ordered Sc₀.₈In₀.₂N (space group R-3m, #166), -1.5% equibiaxial strain in (0001) by PBEsol -> mean atomic volume 11.2 Å³/atom
Sn₂AlBiO₆ (tin aluminum bismuth oxide) (space group Fm-3m, #225), at 6 GPa by PET-MAD-S 1.6 (machine-learned potential) -> mean atomic volume 12.2 Å³/atom
LiBiHf₂O₆ (lithium bismuth hafnium oxide) (space group P4/mmm, #123) by PBE -> mean atomic volume 13.9 Å³/atom
β-Si3N4 (space group P63/m), +2.4% uniaxial strain along [1-100] by PBEsol -> mean atomic volume 10.6 Å³/atom [observed: unstrained Si3N4 (P63/m): volume 10.39 Å³/atom (200 K, diffraction)]
ordered BaZr₀.₅Ti₀.₅O₃ (space group P4mm, #99) by r2SCAN -> mean atomic volume 14.0 Å³/atom
In₃P₂As (space group P3m1, #156) by LDA -> mean atomic volume 25.6 Å³/atom
WVC₂ (tungsten vanadium carbide) (space group Pmm2, #25), +1% equibiaxial strain in (001) by PBEsol -> mean atomic volume 9.8 Å³/atom
ordered Hf₀.₅Zr₀.₅Cl₄ (space group P2, #3) by PET-OMAD-S+D3(BJ) (machine-learned potential) -> mean atomic volume 25.5 Å³/atom
YNbO4 (space group Cmmm), at 1.5 GPa by LDA -> mean atomic volume 12.7 Å³/atom [observed: YNbO4 (C2/c) at ambient pressure: volume 12.22 Å³/atom (diffraction)]
α-quartz silicon(IV) oxide (space group P3₂21, #154) by LDA -> mean atomic volume 11.5 Å³/atom [observed: volume 12.58 Å³/atom (298 K, diffraction)]
intermetallic Ga₂Ta₃ (space group P4/mbm, #127) by PET-OMat-S (machine-learned potential) -> mean atomic volume 16.7 Å³/atom
In₂GeSiO₇ (space group Cm, #8), uniaxially strained by -3% along [100] by PET-OMAD-S (machine-learned potential) -> mean atomic volume 12.4 Å³/atom